Compound; Space group; System; experiment; Theory; Remark; Result
rock salt PbTe; #225; uniaxial strain ∥ [001]: +1.2%; unstrained PbTe (rocksalt, Fm-3m): smallest direct gap = 0.32 eV (300 K, direct); PBE0@PBE; -; computed smallest direct gap 1.599 eV
Li2IrO3; C2/m; +3% uniaxial strain along [001], other dimensions held; -; DFT (PBEsol); doubtful: the gap is so narrow that the bands may be crossed or inverted; computed band gap 0.10 eV
Ta2NbWO8; C2/m; +2.4% biaxial strain in the (001) plane; -; DFT (PBE); -; volume 12.0 Å³/atom
Sn2SeO3; #166; -; -; HSE06@PBE; -; computed smallest direct gap 2.712 eV
HfZrNbN3; #107; (001)-plane biaxial strain: +1.6%; -; DFT (PBE); -; "lattice constant a 3.244 Å; lattice constant c 13.53 Å; density 9.442 g/cm³; mean distance to the nearest neighbour 2.219 Å; shortest distance from N to its first shell of neighbours 2.152 Å; longest distance from N to its first shell of neighbours 2.354 Å"
ordered Al0.5Sc0.5N; #123; -; -; SevenNet-l3i5 (machine-learned potential); -; volume 10.2 Å³/atom
Na3LiEu2Si8; #46; -; -; PBE+U; -; net magnetic moment 1.00 μB/atom
Sr2HfRuO6; C2/m; -0.5% biaxial strain in the (100) plane; -; MACE-MPA-0 (machine-learned potential); -; "energy relative to the unstrained cell 0.653 meV/atom; mean in-plane stress, positive in tension -1.593 GPa"
L10 FePt; -; (001)-plane biaxial strain: +1%; FePt (P4/mmm): ordered moment = 2.8 μB (for Fe, by neutron diffraction, on a bulk sample); DFT (LDA); -; "density of states within about 0.2 eV of the Fermi level 0.706 states/eV per atom; mean Fermi velocity 4.694 10⁵ m/s; spin polarisation near the Fermi level -23.24 %; largest spin moment on one atom 2.702 μB; energy relative to the unstrained cell 2.763 meV/atom; mean in-plane stress, positive in tension 3.543 GPa"
Cu5HgSbO6; #163; -; -; SevenNet-0 (machine-learned potential); -; bulk modulus 126 GPa
MoN; #194; (0001)-plane biaxial strain: +2%; -; rSCAN; -; density of states at the Fermi level 0.383 states/eV per atom
Zn3S2Se; #156; (11-20)-plane biaxial strain: +2.4%; -; PET-MAD-S 1.6 (machine-learned potential); -; "energy relative to the unstrained cell 9.981 meV/atom; mean in-plane stress, positive in tension 3.131 GPa"
Ag6AsPS6; R3; -1.2% uniaxial strain along [0001]; -; DFT (PBEsol); -; volume 20.2 Å³/atom
PdAuAl4; #166; at 5 gigapascals; -; DFT (PBEsol); -; density of states within about 0.2 eV of the Fermi level 0.336 states/eV per atom
La4Ni3O8; #139; +2% (100) biaxial strain, out-of-plane dimension fixed; -; MACE-MPA-0 (machine-learned potential); -; "energy relative to the unstrained cell 4.819 meV/atom; mean in-plane stress, positive in tension 2.904 GPa"
Cd2Zn2S3Se; #156; (0001)-plane biaxial strain: +0.5%; -; B3LYP; -; computed band gap 2.19 eV
CrFe2Al; #225; -; -; DFT (PBEsol); -; volume 11.0 Å³/atom
AlOCl; -; sheet; -; DFT (PBEsol); -; "mean distance to the nearest neighbour 2.019 Å; height between the outermost atoms 5.013 Å; lattice constant a 3.144 Å; lattice constant b 3.653 Å; mean distance from the Al site to its 4 nearest neighbours 1.933 Å"
TaNb3CN3; R3m; -; -; MACE-MPA-0 (machine-learned potential); without LO-TO splitting; highest zone-center phonon frequency 565 cm-1
AgCuPdSn; #216; -; -; LDA (VWN); -; "density of states within about 0.2 eV of the Fermi level 0.325 states/eV per atom; mean Fermi velocity 10.20 10⁵ m/s"
tetragonal GeO2; -; (001)-plane biaxial strain: +1%; unstrained GeO2 (rutile, P42/mnm): band gap = 4.68 eV (10 K, optical absorption); PBE+D3(BJ)-ATM; -; computed smallest direct gap 1.308 eV
Ba2TiSnO6; #123; -; -; DFT (LDA); -; volume 13.0 Å³/atom
6H-BaTiO3; -; uniaxial strain ∥ [0001]: -2%; BaTiO3 (P4mm): electron mass = 6.5 m_e (n-type); DFT (PBE); -; mean electron effective mass 0.67 m_e
SnSi2Ge3; #44; -; -; DFT (PBEsol); doubtful: the gap is so narrow that the bands may be inverted; mean electron effective mass 0.26 m_e